DFT results

Compound; Symmetry; Case; Functional; Remark; Result; measured
L10 NiFe; P4/mmm; (110) surface, 14.0 Å film; PBEsol; -; total magnetic moment per atom 1.6 Bohr magnetons per atom; -
magnesium metasilicate; C2/m; (100)-oriented surface, t_film = 10.3 Å; PBEsol; -; surface energy γ 1.1 J/m^2; -
ZnInSiN3; Cc; -; PBEsol; -; hole effective mass mh* harmonically averaged over directions 0.803 m₀; -
Si3GeSn2; P3m1; -; LDA; -; mean density of states in a window of roughly ±0.4 eV centred on EF 0.057 states/eV per atom; -
ordered Ge0.5Si0.5O2; P-42_1m; (100)-oriented surface, t_film = 4.3 Å; HSE06@PBE; -; conduction band minimum below the vacuum level 5.0 eV; -
Ru2SrAs2; I4/mmm; (100)-oriented surface, t_film = 8.3 Å; MACE-MPA-0 (machine-learned potential); -; surface energy γ 1.2 J/m^2; -
columbium; -; -; r2SCAN+SOC; -; volume per atom 18 A^3/atom; volume 18.56 Å³/atom (diffraction)
Janus SnSSe; -; two-dimensional (2D) nanosheet, 1-layer-thick film; HSE06@PBE; doubtful; VBM depth below vacuum 6.4 eV; -